DFT results

Q: What does optB86b-vdW give for CoPb2 in C2/m?
A: The magnetic moment is 0.3 Bohr magnetons per atom.

Task: estimate the r2SCAN result for Ba6Bi3N2 in I4/mmm (uniaxial strain ε = -1% along [110]).
Answer: lattice constant a 5.355 angstrom, lattice parameter c 28.82 angstrom, ρ 5.944 g/cm3, nearest-neighbor distance averaged over all atoms 2.913 angstrom, minimum first-shell distance around Bi 3.644 angstrom and distance from Bi to its farthest first-shell neighbor 4.283 angstrom

In the lab, unstrained CdSiP2 (chalcopyrite, I-42d) shows a band gap of 2.2 eV (0 K).
Task: estimate the LDA result for cadmium silicon diphosphide chalcopyrite (under biaxial strain of -0.75% in the (001) plane).
Answer: calculated band gap E_g 1.3 eV

Experimentally, unstrained AgAlS2 (chalcopyrite, I-42d) has a band gap of 3.13 eV.
Task: estimate the evGW0@r2SCAN result for chalcopyrite silver aluminum disulfide (under +1.5% shear between [110] and [001]).
Answer: calculated smallest direct gap 3.422 eV

Task: estimate the PET-OMat-S (machine-learned potential) result for Nb4Co3 in P6/mmm.
Answer: wavenumber of the lowest-lying optical phonon at the Brillouin zone centre (negative if imaginary) 100.1 cm-1

Task: estimate the MACE-MPA-0 (machine-learned potential) result for CoRh3Sb4P4 in P1.
Answer: bulk modulus K 122 GPa

Q: What does r2SCAN give for Cr8Co in I4/mmm (under biaxial strain of +4.5% in the (001) plane, other dimensions fixed) (remark: doubtful)?
A: The nearest-neighbor distance averaged over all atoms is 2.484 angstrom, the minimum first-shell distance around Cr is 2.483 angstrom and the distance from Cr to its farthest first-shell neighbor is 2.595 angstrom.

Q: What does PBEsol give for NiS2O7 in P-1 (remark: doubtful)?
A: The direction-averaged hole mass m_h (harmonic mean) is 6.365 m0.

Q: What does PBEsol give for CrPdP in P-62m (120° magnetically ordered state)?
A: The magnetic moment is 0.0 Bohr magnetons per atom.

Q: What does PBEsol give for Tl2NbO3F in I4mm (-0.5% uniaxial strain along [100]) (remark: doubtful)?
A: The m_e* is 0.44 m0.

When unstrained Ag2HgSnSe4 (Pmn21) is measured, the volume is 27.13 Å³/atom (diffraction).
Task: estimate the SOGGA result for wurtzite-stannite Ag2HgSnSe4 (uniaxial strain ε = -2% along [001]).
Answer: atomic volume 27 Å³ per atom

Task: estimate the PET-OMat-S (machine-learned potential) result for HfPd8 in I4/mmm (+3% [001] uniaxial strain, lateral dimensions fixed).
Answer: strain energy per atom 8.124 meV/atom and uniaxial stress σ (positive in tension) 5.398 GPa